Calculated properties

r²SCAN gives the (20-23) surface of alpha-MnTe (space group P63/mmc) an E_vac − E_VBM of 4.81 eV. Measurements on MnTe (P63mc) find an ionisation energy of 5 eV (film, UPS work function plus XPS valence-band maximum).
r²SCAN predicts that the Sr5Sb2O2 (100) surface (space group Ima2, no. 46) has an E_vac − E_VBM of 2.26 eV.
r2SCAN+rVV10 predicts that the (102) surface of Cd3ZnTe4 (space group I-42m) has an E_vac − E_VBM of 5.49 eV.
r²SCAN predicts that the CuBeGaSe3 (010) surface (space group Cm, no. 8) has an E_vac − E_VBM of 5.35 eV.
r²SCAN gives the (31-1) surface of Ca2Ti3O8 (space group C2/m) an E_vac − E_VBM of 6.91 eV.
r²SCAN predicts that the (131) surface of Sc2TeSe2 (space group C2/m) has an E_vac − E_VBM of 5.40 eV.
r²SCAN predicts that the (10-14) surface of KBiS2 (space group R-3m) has an E_vac − E_VBM of 4.74 eV.
r²SCAN predicts that the Hf7ZrO16 (11-3) surface (space group P-1, no. 2) has an E_vac − E_VBM of 6.84 eV.
r²SCAN predicts that the Tl2Sr(CO3)2 (0001) surface (space group R-3m, no. 166) has an E_vac − E_VBM of 5.07 eV.
r²SCAN gives the LuBi(BO3)2 (10-14) surface (space group R-3, no. 148) an E_vac − E_VBM of 6.22 eV.
r²SCAN predicts that the cubic dimagnesium silicide (111) surface has an E_vac − E_VBM of 3.36 eV.
r2SCAN+rVV10 gives a (21-31)-oriented surface of phenacite (beryllium orthosilicate) an E_vac − E_VBM of 7.73 eV.